Crystal	Space group	Case	Functional	Remark	Result	experimental value
SnSi3CGe3	Pmm2	Bi substituting for Sn, 1 in 4	GGA-PBEsol	-	near-Fermi-level density of states (DOS, window half-width ≈ 0.4 eV) 0.228 states/eV per atom	-
ordered W$_{0.5}$Mo$_{0.5}$Al$_{5}$	P312, trigonal	-	vdW-DF-cx	-	near-Fermi-level density of states (DOS, window half-width ≈ 0.4 eV) 0.194 states/eV per atom	-
ordered CuTe$_{0.5}$Se$_{0.5}$	P3m1, trigonal	Cl substitutional on Se (site 3 of 3), 16.7% Cl	GGA-PBEsol	-	near-Fermi-level density of states (DOS, window half-width ≈ 0.4 eV) 0.403 states/eV per atom	-
NbWMo$_{2}$S$_{8}$	Pmm2, orthorhombic	neutral S vacancy (site 1 of 4), 24-atom cell	rev-vdW-DF2	-	near-Fermi-level density of states (DOS, window half-width ≈ 0.4 eV) 0.328 states/eV per atom	-
Ti$_{2}$TaNbSi$_{4}$	Pmm2, orthorhombic	-	GGA-PBE	-	near-Fermi-level density of states (DOS, window half-width ≈ 0.4 eV) 0.509 states/eV per atom	-
NiAs-type manganese(II) telluride	-	(11$\bar{2}$0) slab, 8.4 Å film	LDA	not the ground state	near-Fermi-level density of states (DOS, window half-width ≈ 0.4 eV) 0.929 states/eV per atom; spin polarisation near the Fermi level -6.20 %; largest atomic spin magnetic moment 3.706 Bohr magnetons	-
Zr$_{3}$CN	R3c, rhombohedral	S substitutional on C, 25% S	LDA	-	near-Fermi-level density of states (DOS, window half-width ≈ 0.4 eV) 0.553 states/eV per atom	-
ZrMoS$_{4}$	P$\bar{6}$m2, hexagonal	Ti substitutional on Zr, 1 in 4	r²SCAN	-	near-Fermi-level density of states (DOS, window half-width ≈ 0.4 eV) 0.157 states/eV per atom	-
Ta$_{2}$Ag$_{3}$W$_{3}$	R$\bar{3}$m, rhombohedral	-	LDA	-	near-Fermi-level density of states (DOS, window half-width ≈ 0.4 eV) 1.034 states/eV per atom	-
MgZrInC	P$\bar{6}$m2, hexagonal	-	GGA-PBEsol	-	near-Fermi-level density of states (DOS, window half-width ≈ 0.4 eV) 0.294 states/eV per atom	-
HfZr$_{3}$Ge$_{4}$Si$_{4}$	C222, orthorhombic	-	GGA-PBE	-	near-Fermi-level density of states (DOS, window half-width ≈ 0.4 eV) 0.326 states/eV per atom	-
HfNbS$_{4}$	P$\bar{3}$m1, trigonal	vanadium substitutional on Nb, 1 in 4	PBE+D3(BJ)	-	near-Fermi-level density of states (DOS, window half-width ≈ 0.4 eV) 0.325 states/eV per atom; spin polarisation near the Fermi level 20.13 %; largest atomic spin magnetic moment 1.413 Bohr magnetons	-
In$_{2}$Al$_{2}$N$_{3}$P	Pmm2, orthorhombic	-	optB88-vdW	-	near-Fermi-level density of states (DOS, window half-width ≈ 0.4 eV) 0.070 states/eV per atom	-
ordered InSe$_{0.75}$S$_{0.25}$	Pm$\bar{3}$m, cubic	-	AM05	-	near-Fermi-level density of states (DOS, window half-width ≈ 0.4 eV) 0.462 states/eV per atom	-
TaMoSSe$_{3}$	P3m1, trigonal	neutral Se vacancy (site 2 of 3), 24-atom cell	rev-vdW-DF2	doubtful	near-Fermi-level density of states (DOS, window half-width ≈ 0.4 eV) 0.227 states/eV per atom	-
Li$_{2}$MgBi	P4/mmm, tetragonal	Pb substitutional on Bi, 1 in 8	RPBE	doubtful	near-Fermi-level density of states (DOS, window half-width ≈ 0.4 eV) 0.289 states/eV per atom	-
A15 Nb3Sn	Pm-3n	Zn substituting for Sn, 12.5% Zn	r²SCAN	-	near-Fermi-level density of states (DOS, window half-width ≈ 0.4 eV) 1.119 states/eV per atom	-
TaNb$_{3}$PN$_{3}$	Pm, monoclinic	neutral H interstitial defect, 32-atom cell	GGA-PBEsol	doubtful: the average over energy may be far from the value at the Fermi level itself, and can even change the other way	near-Fermi-level density of states (DOS, window half-width ≈ 0.4 eV) 0.142 states/eV per atom	-
Al2Cu	P-3m1	-	WC	-	near-Fermi-level density of states (DOS, window half-width ≈ 0.4 eV) 0.271 states/eV per atom	-
CsCoCl$_{3}$ (cesium cobalt trichloride)	P6$_{3}$/mmc, hexagonal	Ga substitutional on Co, 1 in 6	GGA-PBE	doubtful	near-Fermi-level density of states (DOS, window half-width ≈ 0.4 eV) 0.332 states/eV per atom; spin polarisation near the Fermi level -99.22 %	-
Ir4In5Ga3	P-43m	Cd substituting for Ga, 1 in 6	vdW-DF-C09	-	near-Fermi-level density of states (DOS, window half-width ≈ 0.4 eV) 0.427 states/eV per atom	-
SnGePAs	Cm	neutral Ge interstitial, 36-atom cell	GGA-PBEsol	-	near-Fermi-level density of states (DOS, window half-width ≈ 0.4 eV) 0.282 states/eV per atom	-
ScTaB$_{4}$	Pmmm, orthorhombic	Zr substitutional on Sc, 1 in 4	GGA-PBEsol	-	near-Fermi-level density of states (DOS, window half-width ≈ 0.4 eV) 0.142 states/eV per atom	-
HfTa2Ge6	C222	neutral Ge vacancy (next to 5 Ge, 3 Hf and 2 Ta), 36-atom cell	LDA	-	near-Fermi-level density of states (DOS, window half-width ≈ 0.4 eV) 0.336 states/eV per atom	-
Fe$_{6}$PtPd	P4/mmm, tetragonal	-	r²SCAN	-	near-Fermi-level density of states (DOS, window half-width ≈ 0.4 eV) 0.842 states/eV per atom; spin polarisation near the Fermi level -71.38 %; largest atomic spin magnetic moment 3.018 Bohr magnetons	-
Fe5PtNi4	P4/mmm	Mn substituting for Fe (site 2 of 3), 10% Mn	GGA-PBEsol	-	near-Fermi-level density of states (DOS, window half-width ≈ 0.4 eV) 0.890 states/eV per atom; spin polarisation near the Fermi level -29.84 %; net spin magnetisation per cell 32.47 Bohr magnetons; largest atomic spin magnetic moment 2.825 Bohr magnetons	-
Fe2B	I4/mcm	-	GGA-PBE	-	near-Fermi-level density of states (DOS, window half-width ≈ 0.4 eV) 0.836 states/eV per atom; spin polarisation near the Fermi level -8.02 %; largest atomic spin magnetic moment 1.753 Bohr magnetons	ordered moment = 1.9 μB (tetragonal CuAl2-type, for Fe)
YLaSb$_{2}$Te$_{2}$	P4mm, tetragonal	neutral Te self-interstitial, 24-atom cell	GGA-PBEsol	doubtful	near-Fermi-level density of states (DOS, window half-width ≈ 0.4 eV) 0.277 states/eV per atom	-
WVSe$_{2}$Te$_{2}$	P$\bar{6}$m2, hexagonal	-	r²SCAN	-	near-Fermi-level density of states (DOS, window half-width ≈ 0.4 eV) 0.157 states/eV per atom; spin polarisation near the Fermi level -18.41 %; largest atomic spin magnetic moment 1.199 Bohr magnetons	-
PtGe$_{2}$ (platinum digermanide)	Pnnm, orthorhombic	neutral Pt self-interstitial, 24-atom cell	GGA-PBEsol	-	near-Fermi-level density of states (DOS, window half-width ≈ 0.4 eV) 0.324 states/eV per atom	-
ZrN (zirconium mononitride)	P6$_{3}$/mmc, hexagonal	-	GGA-PBE	-	near-Fermi-level density of states (DOS, window half-width ≈ 0.4 eV) 0.257 states/eV per atom	-
Ga$_{3}$AlN$_{2}$P$_{2}$	P3m1, trigonal	O substitutional on N (next to 1 Al and 3 Ga), 1 in 8	PBE+D3(BJ)	-	near-Fermi-level density of states (DOS, window half-width ≈ 0.4 eV) 0.073 states/eV per atom	-